Computed values

When Lu3ScGe4 in No. 8 is calculated with PET-OMat-S (machine-learned potential), the atomic volume is 21.0 Å^3/atom.
When Sn3Cu2Ag in No. 167 is calculated with HSE06, the atomic volume is 20.4 Å^3/atom.
When Sc5As4Se in No. 71 is calculated with PBEsol, the atomic volume is 19.8 Å^3/atom.
We ran mBEEF on CdSiSbAs in No. 24 and found that its atomic volume is 26.9 Å^3/atom.
When ordered Sn0.25Ge0.5Si0.25SeS in No. 3 is calculated with PET-OMat-S (machine-learned potential), the atomic volume is 28.5 Å^3/atom.
When Al5As3Se3 in No. 25 is calculated with rMS-RPBEl, the atomic volume is 24.9 Å^3/atom.
We ran PBEsol on CaAg2GaS4 in I-42m and found that its atomic volume is 20.1 Å^3/atom.
When Zr2TiVN4 in R3m is calculated with r2SCAN, the atomic volume is 10.6 Å^3/atom.
When ScMnFe2C in No. 123 is calculated with PBEsol (remark: doubtful), the atomic volume is 11.2 Å^3/atom.
When Ni6Cu5Al in Immm is calculated with r2SCAN, the atomic volume is 11.0 Å^3/atom.
When Hf3Co6B3Si2Ge in No. 42 is calculated with HISS, the atomic volume is 11.5 Å^3/atom.
When Pu2TaRh9 in P-3m1 is calculated with r2SCAN, the atomic volume is 15.2 Å^3/atom.
We ran MACE-MPA-0 (machine-learned potential) on cubic CaSiO3 perovskite in No. 221 and found that its atomic volume is 9.4 Å^3/atom. Measurements on CaSiO3 (P-1) find a volume of 13.36 Å³/atom (diffraction).
When MnRu5 in No. 38 is calculated with SevenNet-l3i5 (machine-learned potential), the atomic volume is 13.6 Å^3/atom.
When Hf2WPt in No. 65 is calculated with HSEsol, the atomic volume is 17.7 Å^3/atom.
We ran PBEsol on LuPdAu3 in Cm and found that its atomic volume is 17.5 Å^3/atom.
When ordered CaY2Hf0.5Ti0.5P4 in No. 12 is calculated with r2SCAN, the atomic volume is 21.4 Å^3/atom.
We ran MS0 on SrWO4 in I41/amd and found that its atomic volume is 17.2 Å^3/atom.
When ordered Na0.5Li0.5CaTlSn in No. 115 is calculated with r2SCAN+D3(BJ)-ATM, the atomic volume is 26.0 Å^3/atom.
We ran PBEsol on Y4CoIrPd in P2/m and found that its atomic volume is 21.6 Å^3/atom.
We ran r2SCAN on VPt3Zn2 in P4/mmm and found that its atomic volume is 14.1 Å^3/atom.
When Ni6Pd2Sn3Sb in No. 25 is calculated with PET-OMat-S (machine-learned potential), the atomic volume is 16.5 Å^3/atom.
When BaSrUNiO6 in No. 216 is calculated with TM, the atomic volume is 14.0 Å^3/atom.
When ordered Ba0.75Ca0.25Te in No. 65 is calculated with HSE06, the atomic volume is 40.8 Å^3/atom.